{"compound": "CuRu", "space_group": "I4₁/amd, No. 141", "method": "HSE06", "remark": "doubtful: it includes the strain energy of another functional's geometry", "formation energy [eV per atom]": 0.33}
{"compound": "SnInMg₂Sr", "space_group": "I4mm, No. 107", "method": "optB88-vdW", "formation energy [eV per atom]": -0.42}
{"compound": "Tl₃KCs₂I₆", "space_group": "Cm, No. 8", "method": "LAK", "remark": "doubtful: it includes the strain energy of another functional's geometry", "formation energy [eV per atom]": -1.41}
{"compound": "Tl₂AsPF₈", "space_group": "C2, No. 5", "method": "SCAN+rVV10", "remark": "doubtful: it includes the strain energy of another functional's geometry", "formation energy [eV per atom]": -2.21}
{"compound": "MoTaGe₂Si₂", "space_group": "Amm2, No. 38", "method": "TM", "formation energy [eV per atom]": -0.46}
{"compound": "MgLaYAl", "space_group": "F-43m", "method": "HSE06", "formation energy [eV per atom]": -0.35}
{"compound": "CuNiScMg", "space_group": "F-43m, No. 216", "method": "MACE-MPA-0 (machine-learned potential)", "formation energy [eV per atom]": -0.28}
{"compound": "GaYLi₂Te₄", "space_group": "I-4, No. 82", "method": "PBEsol", "formation energy [eV per atom]": -0.79}
{"compound": "SnCdCa₂N", "space_group": "P4/mmm, No. 123", "method": "PBEsol", "formation energy [eV per atom]": -0.55}
{"compound": "Zn₂HgSe₃", "space_group": "C2, No. 5", "method": "PET-OMat-S (machine-learned potential)", "formation energy [eV per atom]": -0.41}
{"compound": "rubidium niobate", "space_group": "R3m, No. 160", "method": "PBEsol", "formation energy [eV per atom]": -2.58}
{"compound": "Be₂SrP₂", "space_group": "I4/mmm, No. 139", "method": "PBEsol", "formation energy [eV per atom]": -0.75}
{"compound": "ZrAgYS₄", "space_group": "Imma, No. 74", "method": "r2SCAN", "formation energy [eV per atom]": -1.71}
{"compound": "Be2SnPbP4", "space_group": "I-4", "method": "PBEsol", "formation energy [eV per atom]": -0.13}
{"compound": "HfNbAsP", "space_group": "P-6m2", "method": "rVV10", "remark": "doubtful: it includes the strain energy of another functional's geometry", "formation energy [eV per atom]": -0.84}
{"compound": "Re4S4Te3Se", "space_group": "R3m", "method": "r2SCAN", "formation energy [eV per atom]": -0.48}
{"compound": "PbCaS2", "space_group": "R-3m", "method": "TM", "formation energy [eV per atom]": -1.42}
{"compound": "MgSiPSb", "space_group": "I2₁2₁2₁, No. 24", "method": "BEEF-vdW", "formation energy [eV per atom]": -0.18}
{"compound": "Lu₃MgN", "space_group": "Pm-3m, No. 221", "method": "WC", "remark": "doubtful: it includes the strain energy of another functional's geometry", "formation energy [eV per atom]": -0.84}
{"compound": "BiCa₂K₂As", "space_group": "P4mm, No. 99", "method": "LDA", "remark": "doubtful: it includes the strain energy of another functional's geometry", "formation energy [eV per atom]": -0.81}
{"compound": "Zr₂TaGe₆", "space_group": "C222, No. 21", "method": "PBEsol", "formation energy [eV per atom]": -0.53}
{"compound": "Zn₃Cu₂", "space_group": "P-3m1, No. 164", "experiment": "Zn3Cu2 (phase not stated): formation enthalpy = -16 kcal/mol (298 K)", "method": "HSE06", "remark": "doubtful: it includes the strain energy of another functional's geometry", "formation energy [eV per atom]": -0.01}
{"compound": "distrontium cuprate", "space_group": "Immm, No. 71", "method": "optPBE-vdW", "formation energy [eV per atom]": -2.33}
{"compound": "Ni2In3", "space_group": "P-3m1", "experiment": "formation enthalpy = -104 kJ/mol (at 298 K)", "method": "SCAN", "remark": "doubtful: it includes the strain energy of another functional's geometry", "formation energy [eV per atom]": -0.22}